Sn2(PO4)Cl (Ama2): theory against experiment

### Volume
| source | value | notes |
|---|---|---|
| PET-OMAD-S (machine-learned potential) | 17.28 Å³/atom | calculated |
| DFT-PBEsol | 17.27 Å³/atom | calculated |
| DFT (r2SCAN) | 17.86 Å³/atom | calculated |
| r²SCAN+rVV10 | 17.31 Å³/atom | calculated |
| expt. | 17.37 Å³/atom | diffraction |